Simulation summary

Formula, Symmetry, System, Theory, Remark, Result, lab value
α-As2Te3, -, -, r²SCAN, -, isotropic modulus of rigidity 12.8 GPa; Young's modulus of a randomly oriented polycrystal 31.2 GPa; isotropic Poisson's ratio 0.216; c11 23.8 GPa; c12 5.5 GPa; c13 4.2 GPa, -
filled skutterudite CeFe4P12, -, on the r2SCAN structure, HSE06, -, theoretical E_g 1.2 eV, "optical gap = 0.23 eV (filled skutterudite, optical)"
HgF, "I4/mmm, tetragonal", -, r2SCAN-L, -, ΔE_f -1.3 eV atom⁻¹, formation enthalpy = -246.2 kJ/mol (298 K)
ZrAu2, I4/mmm, -, PBE0, in its own antiferromagnetic order, net spin moment 0.0 Bohr magnetons per atom, -
orthorhombic CuGeO3, -, on the r2SCAN+U+rVV10 structure, PBEsol, on the structure from r²SCAN+U+rVV10, high-frequency dielectric constant ε_∞ 6.12, "electronic permittivity = 3 (along y, axis labelled y in source)"
Sr2YNbO6, "P2_1/c, monoclinic", -, HSE06+D3, -, high-frequency dielectric constant ε_∞ 4.01, -
HoRh, "Pm-3m, cubic", -, B3LYP, 4f moments left out, net spin moment 0.0 Bohr magnetons per atom, -
Tl2Te, "C2/c, monoclinic", -, HSE06, -, ΔE_f -0.3 eV atom⁻¹, formation enthalpy = -19.2 kcal/mol (298 K)
Cr3Si-type Nb3Al, -, -, HSE06, -, ΔE_f -0.2 eV atom⁻¹, "formation enthalpy = -77 kJ/mol (powder, 298 K, Knudsen effusion vapour pressure)"
MnWO4, P2/c, -, PBE, -, static dielectric constant ε_0 21, "static permittivity = 14.3 (298 K, eps22 component, 5-500 kHz)"
trigonal Mg3Bi2, -, -, B3LYP, from a calculation that gave no moduli, c11 64.0 GPa; c12 32.0 GPa; c13 16.2 GPa; c33 70.6 GPa; c44 5.3 GPa; c66 16.0 GPa, -
CeRh3, "Pm-3m, cubic", -, B3LYP, -, ΔE_f -0.7 eV atom⁻¹, -
Gd2CuO4, "I4/mmm, tetragonal", on the r2SCAN+U structure, "r2SCAN+U with independent particles and HSE06's gap, at long wavelengths", -, n 2.17; birefringence 0.270, -
wolframite InNbO4, -, -, r²SCAN, -, volume per atom 12 Å³/atom, volume = 11.96 Å³/atom (diffraction)
GdAgGe, "P-62m, hexagonal", -, BEEF-vdW, -, speed of sound for longitudinal waves 3.93 km s⁻¹; transverse acoustic velocity 2.28 km s⁻¹; Debye temperature 268 K, -
1T-FeI2, -, on the r2SCAN+U+rVV10 structure, mTASK, -, theoretical minimum direct band gap 1.60 eV, -